First-principles data

Formula  Symmetry  experimental value  Method  Remark  Volume [Å³/atom]
D024 TiPd3  P63/mmc  TiPd3 (Pm-3m): volume = 13.94 Å³/atom (diffraction)  LDA  -  14
Na2B8O13  P21/c  volume = 10.47 Å³/atom (diffraction)  RPBE  it relaxed far from the starting structure  12
Ca2MgSi2O7  P-421m  volume = 12.81 Å³/atom (300 K, diffraction)  r²SCAN+rVV10  -  13
BaV6O11  P63/mmc  -  BEEF-vdW  -  11